First-principles data

compound  symmetry  case  method  remark  result  measured
15R-zinc sulfide  -  (0001) in-plane biaxial strain of -0.8%  PET-OMAD-S (machine-learned potential)  -  mean atomic volume 19 Å^3/atom  unstrained ZnS (15-layer polytype, R3m): volume = 19.85 Å³/atom (diffraction)
MnSe2 (manganese diselenide)  No. 194  -  r2SCAN+rVV10  not the ground state  enthalpy of formation -0.5 eV atom⁻¹  MnSe2 (Pa-3): formation enthalpy = -180.5 kJ/mol (single crystal, 298.15 K, recalculated from 630-760 K with estimated heat capacity, emf)
CaCu2SiTe4  I-42m  -  r²SCAN  without LO-TO splitting  highest Γ-point phonon frequency 353 cm⁻¹  -
Bi2Sn3Sb6  No. 160  -  r2SCAN+SOC  -  enthalpy of formation 0.0 eV atom⁻¹  -
Rb2Cu2OSe  Amm2  -  LDA  -  enthalpy of formation -0.8 eV atom⁻¹  -
Hf2AlC MAX phase  No. 194  -  TM  -  mean atomic volume 16 Å^3/atom  -
MoWTi2Si2Ge6  C2  -  r²SCAN  -  calculated density 7.981 g/cm³; average nearest-neighbor distance 2.557 Å; unit-cell parameter a 8.645 Å; b 8.633 Å; unit-cell edge length c 4.837 Å; lattice parameter β (conventional cell) 90.05 degrees  -
Cu3Au-type Ni3In  -  uniaxial [001] strain of -2.4%  HSE06  -  lowest optical phonon frequency at Γ (imaginary shown as negative) 143.6 cm⁻¹  -
CdP2  Pna21  -1% uniaxial strain along [010]  PBEsol+D3(BJ)  -  total energy per atom referenced to zero strain 0.433 meV per atom; uniaxial stress (+ tensile, − compressive) -0.567 GPa  -
TiLi  P4/nmm  -  r²SCAN  -  product of resistivity and electron mean free path in the ab plane 14.01 10⁻¹⁶ Ω m²; (ρλ)_c 10.55 10⁻¹⁶ Ω m²  -
Al3PAs2  No. 156  (0001) in-plane biaxial strain of +1.6%  r²SCAN  -  ε⊥ (normal to the (0001) plane) -0.759 %  -
NiAlGe  No. 129  -  MACE-MPA-0 (machine-learned potential)  -  mean atomic volume 15 Å^3/atom  -
2H-silicon carbide  No. 186  uniaxial [1-100] strain of +1.2%  SevenNet-l3i5 (machine-learned potential)  -  mean atomic volume 11 Å^3/atom  unstrained SiC (P63mc): volume = 10.34 Å³/atom (diffraction)
A15 V3Au  -  (110) in-plane biaxial strain of -1.6%  r²SCAN  -  density of electronic states g(E) within roughly 0.2 eV on either side of the Fermi level 1.592 states/eV per atom; total energy per atom referenced to zero strain 6.810 meV per atom; mean biaxial stress (tension positive) -4.965 GPa  -
Mg4ZnCd3Hg4  No. 215  -  PET-OMAD-S (machine-learned potential)  without LO-TO splitting  highest Γ-point phonon frequency 211 cm⁻¹  -
K2PbGeBr6  No. 146  under 6 GPa pressure  HSE06  -  computed Eg (direct) 3.413 eV  -